DFT results

## tetragonal intermetallic TaMnPt<sub>2</sub> (space group P4/mmm), neutral Pt-on-Ta antisite (Pt<sub>Ta</sub>), calculated in a cell of 32 atoms
r²SCAN results
average outward breathing displacement of the defect's nearest neighbours: 0.009 angstrom
maximum change in position of a host atom: 0.068 angstrom

## orthorhombic InGa<sub>5</sub>P<sub>4</sub>As<sub>2</sub> (space group C222), S on the As site (S<sub>As</sub>), 1 out of 4
GGA-PBEsol results
energy of substitution: 0.23 eV

## Ru2PtAg (space group R3m), (11-20) surface, 8.1 Å film
HSE06 results
computed band gap E<sub>g</sub>: 0.00 eV

## tetragonal cesium manganese fluoride Cs<sub>3</sub>MnF<sub>7</sub> (space group P4/mbm), Sr on the Cs site (Sr<sub>Cs</sub>) (10-fold site), 1 out of 12
r2SCAN+rVV10 results
total magnetic moment per cell: 13 Bohr magnetons
highest spin moment of any atom: 3.015 Bohr magnetons

## trigonal manganese nickel selenide MnNiSe<sub>2</sub> (space group P-3m1), neutral Se-on-Ni antisite (Se<sub>Ni</sub>), calculated in a cell of 36 atoms
r²SCAN results
density of states within about 0.4 eV of the Fermi energy: 0.597 states/eV per atom
spin polarisation near the Fermi level: -31.11 %
total magnetic moment per cell: 56.51 Bohr magnetons
highest spin moment of any atom: 4.529 Bohr magnetons

## intermetallic SrMg<sub>2</sub>Ag<sub>4</sub>, thin (100)-oriented layer, thickness ≈ 11 Å, indices referred to the ordered cell, Au substituted for the outermost Ag
GGA-PBEsol results
average nearest-neighbor distance: 2.815 angstrom
z<sub>max</sub> − z<sub>min</sub> of the atomic positions: 9.553 angstrom
d<sub>NN</sub> between a substituted site and the rest of the film: 2.698 angstrom

## tetragonal Ba<sub>3</sub>ZnN<sub>2</sub>O (space group P4/mmm), (110) facet, t<sub>film</sub> = 5.7 Å
SevenNet-0+D3(BJ) (machine-learned potential) results
E<sub>surf</sub>: 0.39 J/m^2

## hexagonal iron aluminum germanide Fe<sub>6</sub>AlGe (space group P-6m2), neutral vacancy on the Fe sublattice (V<sub>Fe</sub>) (site 1 of 2), calculated in a cell of 24 atoms
HISS results
remark: doubtful: the cells may be in different spin or electronic states, so their differences needn't come from the stated change
density of states within about 0.4 eV of the Fermi energy: 0.273 states/eV per atom
spin polarisation near the Fermi level: -11.53 %
total magnetic moment per cell: 48.26 Bohr magnetons
highest spin moment of any atom: 3.148 Bohr magnetons

## tetragonal magnesium beryllium tin phosphide MgBeSn<sub>2</sub>P<sub>4</sub> (space group I-4)
r²SCAN results
ΔE<sub>f</sub>: -0.33 eV per atom

## orthorhombic In<sub>3</sub>AsS<sub>2</sub> (space group Immm), (100) facet, t<sub>film</sub> = 7.9 Å
HSE06 results
WF: 4.56 eV

## hexagonal intermetallic CrIr<sub>3</sub> (space group P6<sub>3</sub>/mmc), (0001) facet, t<sub>film</sub> = 4.3 Å
r²SCAN results
computed band gap E<sub>g</sub>: 0.00 eV

## triclinic intermetallic ZnGa<sub>4</sub>Al<sub>5</sub> (space group P-1), Sn on the Ga site (Sn<sub>Ga</sub>) (site 2 of 2), 1 out of 20
GGA-PBEsol results
density of states within about 0.4 eV of the Fermi energy: 0.370 states/eV per atom

## Ti3AlC (space group Pm-3m), Br substituting for C, 25% Br
LDA results
density of states within about 0.4 eV of the Fermi energy: 0.840 states/eV per atom

## tetragonal intermetallic MgZrAg (space group P4/nmm)
MACE-MPA-0 (machine-learned potential) results
remark: without LO-TO splitting
top zone-centre optical mode: 208 cm-1

## tetragonal ordered ZnTe<sub>0.75</sub>Se<sub>0.25</sub> (space group I4mm)
TASK results
conduction-band effective mass: 0.28 m0

## Sc2S3 (space group Fddd), Cd substituting for Sc (site 1 of 2), 1 in 16
GGA-PBEsol results
computed widest DOS gap near the Fermi level E<sub>F</sub>: 0.927 eV
computed HOMO-LUMO energy gap ΔE<sub>HL</sub>: 0.000 eV
experiment: undoped Sc2S3 (Fddd): band gap = 2.53 eV (powder, diffuse reflection spectroscopy)

## monoclinic calcium tungsten nitride Ca<sub>2</sub>W<sub>2</sub>N<sub>5</sub> (space group C2/m)
vdW-DF3-opt2 results
remark: doubtful: it includes the strain energy of another functional's geometry
ΔE<sub>f</sub>: -0.94 eV per atom

## K2IrCl2Br4 (space group C2/m), (001) surface, 5.8 Å film
vdW-DF-cx results
net spin moment: 0.08 μB per atom

## orthorhombic RuPd<sub>2</sub>Ni<sub>3</sub>GeSi<sub>2</sub> (space group Amm2)
PET-OMat-S (machine-learned potential) results
Hill shear modulus: 64.58 GPa
VRH Young's modulus: 174.1 GPa
ω<sub>max</sub>(Γ) of the simulation cell: 374.0 cm-1
alloy formation enthalpy from the P-62m parent compounds Pd<sub>3</sub>Ni<sub>3</sub>GeSi<sub>2</sub> and Ru<sub>3</sub>Ni<sub>3</sub>GeSi<sub>2</sub>: 12.99 meV atom⁻¹
ν<sub>VRH</sub>: 0.348
polycrystalline longitudinal sound velocity: 5.592 km s⁻¹

## tetragonal lanthanum copper cobalt phosphide LaCuCoP<sub>2</sub> (space group I-4m2), (100) facet, t<sub>film</sub> = 5.9 Å
BLYP results
remark: doubtful: it includes the strain energy of another functional's geometry
E<sub>surf</sub>: 0.89 J/m^2

## orthorhombic ordered Hf<sub>0.5</sub>Zr<sub>0.5</sub>AsS (space group Imm2), (100) facet, t<sub>film</sub> = 5.3 Å
r²SCAN results
average nearest-neighbor distance: 2.500 angstrom
slab thickness d between the centres of the outermost atoms: 4.339 angstrom
minimum atomic pair distance r<sub>min</sub>: 2.403 angstrom

## tetragonal Zr<sub>2</sub>Ir<sub>2</sub>CoNiAl<sub>2</sub> (space group P-4m2)
GGA-PBEsol results
net spin moment: 0.14 μB per atom

## rhombohedral ordered InTe<sub>0.5</sub>Se<sub>0.5</sub> (space group R-3m)
GGA-PBEsol results
computed band gap E<sub>g</sub>: 0.00 eV

## orthorhombic intermetallic SrCa<sub>3</sub>AgPd<sub>3</sub> (space group Pmm2)
r²SCAN results
computed band gap E<sub>g</sub>: 0.00 eV